First-principles data

Q: What does MS1 give for monoclinic ScZr₂NbC₄ (P2/m, monoclinic)?
A: The density of states within about 0.4 eV of the Fermi energy is 0.162 states/eV per atom.

Task: estimate the HSE06+D3 result for monoclinic C₇H₄Cl₂O (P2₁, monoclinic) ((001) plane strained biaxially by -1.5%).
Answer: a 3.843 Å, b-axis lattice constant 14.67 Å, lattice parameter c 6.322 Å, crystal density 1.631 g/cm3, average nearest-neighbour interatomic distance 1.250 Å and minimum distance from H to its nearest neighbors 1.081 Å
As measured, C7H4Cl2O (P21) has a = 3.809, b = 14.889, c = 6.201 Å (single crystal, 120 K, single-crystal X-ray diffraction, on the paper's own axes).

Task: estimate the PET-OMAD-S (machine-learned potential) result for MgTaRuCu (P4/nmm).
Answer: energy relative to the F4̄3m ordering -96.13 meV atom⁻¹

Q: What does r2SCAN meta-GGA give for trigonal RbGeBiI₆ (P312, trigonal)?
A: The calculated E_gap is 2.66 eV.

Task: estimate the r2SCAN+D3(BJ) result for monoclinic NbW₂S₃Te₃ (Cm, monoclinic) ((100) plane strained biaxially by +2.4%).
Answer: density of states within about 0.2 eV of the Fermi energy 0.346 states/eV per atom, E_strain 7.059 meV atom⁻¹ and average in-plane normal stress (+ tensile, − compressive) 1.984 GPa

Q: What does PBEsol+DMFT give for trigonal ordered VMoSe₀.₅Te₃.₅ (P3m1, trigonal) (cell parameters taken from W₂Mo₂SeTe₇)?
A: The largest persistent d-electron local moment in the paramagnet is 0.777 μB, the maximum instantaneous local moment of a d shell is 2.019 μB and the quasiparticle mass enhancement is 1.730.

Q: What does DFT (PBEsol) give for BaBiPO6 (P312)?
A: The me* is 0.47 m_e.

Q: What does HSE06 hybrid DFT give for cubic As₄GeS₈ (F4̄3m, cubic) (P = 1.5 GPa)?
A: The atomic volume is 21.8 Å³ per atom.

Q: What does r2SCAN+D3(BJ) give for trigonal Mo₃S₅Se (P3m1, trigonal)?
A: The formation energy from the elements is -1.00 eV atom⁻¹.

Task: estimate the DFT (PBEsol) result for tetragonal SrTiSb (I4/mmm, tetragonal).
Answer: density of states within about 0.2 eV of the Fermi energy 1.068 states/eV per atom

Q: What does DFT (PBEsol) give for orthorhombic Hf₂TiO₅ (Cmc2₁, orthorhombic) (P = 6 GPa) (remark: doubtful: it relaxed to a cell whose proportions differ from the given one's by over 8%)?
A: The density of states within about 0.4 eV of the Fermi energy is 0.394 states/eV per atom, the spin polarisation of the electronic states near the Fermi level is 12.16 % and the maximum atom-resolved spin moment is 0.350 μB.

Q: What does DFT (PBEsol) give for BaHfN2O8 (P-3m1)?
A: The extinction coefficient at 193 nm is 0.988.

Task: estimate the PBEsol+DMFT result for tetragonal Fe₆NiPtN₂ (P4/mmm, tetragonal) (P4/mmm ordering, 67% unlike pairs).
Answer: largest persistent d-electron local moment in the paramagnet 1.921 μB, maximum instantaneous local moment of a d shell 2.450 μB and quasiparticle mass enhancement 4.188

Q: What does DFT (PBEsol) give for monoclinic CsK₂Ag₃C₆ (C2/m, monoclinic)?
A: The calculated E_gap is 2.35 eV.

Q: What does DFT (PBEsol) give for hexagonal ZrCr₂AlC₂ (P6₃/mmc, hexagonal)?
A: The magnetic moment is 0.36 Bohr magnetons per atom.

Q: What does r2SCAN meta-GGA give for tetragonal LaSb (lanthanum antimonide) (P4/mmm, tetragonal) (cell parameters taken from PuSb)?
A: The min. optical phonon freq. at Γ (imag. as negative) is 96.61 cm-1.

Q: What does HSE06 hybrid DFT give for monoclinic LuZrFeGe₂ (C2/m, monoclinic) (cell parameters taken from ScZrFeGe₂)?
A: The density of states within about 0.2 eV of the Fermi energy is 0.428 states/eV per atom.

Task: estimate the MS0 result for trigonal PbZn₃SSe₃ (P3m1, trigonal) (cell parameters taken from PbCd₃SSe₃).
Answer: me* 0.24 m_e

Q: What does HSEsol give for monoclinic CH₇P₇O₄ (Pc, monoclinic) (P = 1.5 GPa) (remark: doubtful)?
A: The me* is 2.20 m_e.

Q: What does DD-RSH-CAM give for tetragonal ordered Hf₀.₂₅Zr₀.₇₅O₂ (I4̄2m, tetragonal) ((100) plane strained biaxially by +1.5%)?
A: The calculated E_gap is 6.72 eV.

Task: estimate the DFT-LDA result for rhombohedral TiInBr₆ (R3̄, rhombohedral).
Answer: calculated E_gap 0.00 eV

Task: estimate the DFT (PBEsol) result for orthorhombic InMoN₂ (Pmm2, orthorhombic).
Answer: atomic volume 13.2 Å³ per atom

Q: What does PET-MAD-S 1.6 (machine-learned potential) give for tetragonal MgSc₂Ge₂ (P4/mbm, tetragonal)?
A: The Voigt–Reuss–Hill shear modulus is 58.24 GPa, the modulus of elasticity (Hill average) is 141.3 GPa, the elastic stiffness coefficient c11 is 150.0 GPa, the elastic stiffness coefficient c12 is 49.03 GPa, the elastic stiffness coefficient c13 is 52.99 GPa and the elastic stiffness coefficient c33 is 128.8 GPa.

Q: What does HSE06 hybrid DFT give for rhombohedral PbCdSTe (R3m, rhombohedral) (P = 1 GPa)?
A: The calculated E_gap is 0.62 eV.

Task: estimate the AM05 result for rhombohedral Hf₃VS₈ (R3̄m, rhombohedral).
Answer: density of states within about 0.4 eV of the Fermi energy 0.337 states/eV per atom, spin polarisation of the electronic states near the Fermi level 71.75 % and maximum atom-resolved spin moment 0.964 μB

Task: estimate the MACE-MPA-0 (machine-learned potential) result for cubic TiNbMn₄ (F4̄3m, cubic).
Answer: Voigt–Reuss–Hill shear modulus 55.91 GPa, modulus of elasticity (Hill average) 151.1 GPa, elastic stiffness coefficient c11 237.9 GPa, elastic stiffness coefficient c12 134.0 GPa, elastic stiffness coefficient c44 58.73 GPa and Poisson's ratio (Voigt–Reuss–Hill average) 0.351

Q: What does DFT (PBEsol) give for cubic sodium selenoantimonate (I4̄3m, cubic) (P = 3 GPa) (remark: doubtful)?
A: The ε(0) is 12.5.

Task: estimate the PET-MAD-S 1.6+D3(BJ) (machine-learned potential) result for monoclinic ordered Hf₀.₅Ti₀.₅S₁.₅Se₀.₅ (Cm, monoclinic).
Answer: atomic volume 21.3 Å³ per atom

Task: estimate the mBEEF result for FeRu5Si4 (P4/mmm) (remark: not the ground state).
Answer: magnetic moment 0.42 Bohr magnetons per atom

Q: What does GW (G0W0 from r2SCAN) give for orthorhombic Al₂BAs₃ (Imm2, orthorhombic) (+1.5% shear, axes [001] and [100])?
A: The calculated Eg^dir is 1.829 eV.

Q: What does SCAN give for L12 NbCo₃ (+1.6% [001] uniaxial strain, lateral dimensions fixed)?
A: The density of states within about 0.2 eV of the Fermi energy is 0.712 states/eV per atom and the average vF is 2.976 10⁵ m/s.

Task: estimate the DFT (PBEsol) result for tetragonal SmPt₂Zn₂ (P4/mmm, tetragonal) (biaxially strained by +1.6% in the (110) plane, cell otherwise fixed).
Answer: average nearest-neighbour interatomic distance 2.685 Å, minimum distance from Pt to its nearest neighbors 2.563 Å and maximum first-shell bond length around platinum 2.645 Å